crystal, symmetry, case, method, remark, result, measured
Ge4Se2STe, Cmmm, -, DFT (r2SCAN), -, heat of formation -0.09 eV/atom, -
Cd3Zn2Se2Te3, Imm2, -, DFT-PBEsol, -, "theoretical direct gap Eg,dir 0.550 eV", -
silver aluminum selenide (AgAlSe2), R-3m, -, DFT-PBEsol, -, atomic volume 22.7 Å^3/atom, AgAlSe2 (I-42d): volume = 23.83 Å³/atom (diffraction)
LiHSe, Ama2, -, RS-DDH, -, "theoretical direct gap Eg,dir 4.545 eV", -
Ga3AsBi2, I-4m2, -, DFT (r2SCAN), -, DOS within ~0.2 eV of EF 0.037 states/eV per atom, -
yttrium scandium indium nitride (YSc2InN4), P4mm, +1.5% biaxial strain in the (001) plane, DFT (r2SCAN), -, theoretical band gap Eg 0.83 eV, -
LaCoRh intermetallic, Imma, -, DFT (r2SCAN), not the ground state, DOS within ~0.2 eV of EF 0.585 states/eV per atom; spin polarisation near the Fermi level -23.70 %; largest on-site spin moment 1.735 μ_B, -
scandium zinc carbide (Sc3ZnC), P63/m, -, revTPSS, doubtful: it includes the strain energy of another functional's geometry, heat of formation -0.39 eV/atom, -
cesium sodium lanthanum iodide (CsNa2LaI6), R3, -, DFT-PBEsol, -, bulk modulus B 11 GPa, -
SnGe5S2Te4, Cm, -, HISS+SOC, -, theoretical band gap Eg 0.70 eV, -
CsVOCl4, C2, -, mBEEF, -, atomic volume 29.2 Å^3/atom, -
Ag2HgGeS2Se2, Fmm2, -, PET-OMAD-S (machine-learned potential), -, heat of formation -0.20 eV/atom, -
WPt, Pmma, -, optB88-vdW, -, atomic volume 15.6 Å^3/atom, -
CsKRb2Ag4Te4, I4mm, -, MACE-MPA-0 (machine-learned potential), -, heat of formation -0.63 eV/atom, -
Sc4Ga3N7, Immm, on the lattice of Sc4In3N7, HISS, -, theoretical band gap Eg 2.88 eV, -
BaSbAsO6, P312, at 16 GPa, DFT (LDA), without LO-TO splitting, highest phonon wavenumber at q = 0 (without LO–TO splitting) 761 cm^-1, -
V2CSe2, R-3m, on the lattice of Nb2CSe2, rVV10, without LO-TO splitting, highest phonon wavenumber at q = 0 (without LO–TO splitting) 467 cm^-1, -
CsCoS2, Immm, -, AM05, doubtful: it includes the strain energy of another functional's geometry, heat of formation -0.73 eV/atom, -
BaMg2P2O8, P-3, -, DFT (r2SCAN), -, CBM effective mass 0.53 mₑ, -
sodium strontium rubidium chloride (NaSr2RbCl6), R3, -, vdW-DF2, -, theoretical band gap Eg 4.78 eV, -
ZrPtPdZn, Imm2, on the lattice of ZrPtNiZn, optB88-vdW, -, DOS within ~0.2 eV of EF 0.576 states/eV per atom; ⟨vF⟩ 4.746 10⁵ m/s, -
magnesium bismuth oxide (MgBi4O8), P-1, -2% biaxial strain in the (001) plane, DFT-PBEsol, without LO-TO splitting, highest phonon wavenumber at q = 0 (without LO–TO splitting) 540 cm^-1, -
VNiSi, C2/m, -, r2SCAN+rVV10, -, heat of formation -0.46 eV/atom, -
francium silver copper selenide (FrAgCu2Se2), C2/m, "+2% biaxial strain in the (010) plane, other dimensions held", r2SCAN+D3(BJ), -, theoretical band gap Eg 1.83 eV, -
Cd3Hg2S4Te, Imm2, -3% biaxial strain in the (100) plane, GW (G₀W₀@r2SCAN), -, theoretical band gap Eg 0.68 eV, -
ScRuZn2, I4/mmm, on the lattice of YRuZn2, HSEsol, -, DOS within ~0.2 eV of EF 0.345 states/eV per atom; ⟨vF⟩ 6.918 10⁵ m/s, -
PtPdNi2Si2, P4mm, -, hybrid DFT (HSE06), -, atomic volume 12.5 Å^3/atom, -
zirconium sulfide (ZrS2), P63mc, -4.5% biaxial strain in the (0001) plane, r2SCAN+D3(BJ), -, frequency of the lowest Γ-point optical mode (negative values denote imaginary frequencies) 23.85 cm^-1, -
sodium thallium tantalum oxide (NaTl2TaO4), Cm, -, TPSS, -, "theoretical direct gap Eg,dir 3.241 eV", -
zirconium titanium lead antimonide (Zr2Ti2PbSb), I4mm, -, DFT-PBEsol, -, heat of formation -0.46 eV/atom, -
cesium zinc bismuth arsenide (CsZn4BiAs2), P4/mmm, at 1.5 GPa, SCAN, -, DOS within ~0.2 eV of EF 0.089 states/eV per atom, -
Sr3Ca5N4Se, Cm, -, hybrid DFT (HSE06), -, heat of formation -0.83 eV/atom, -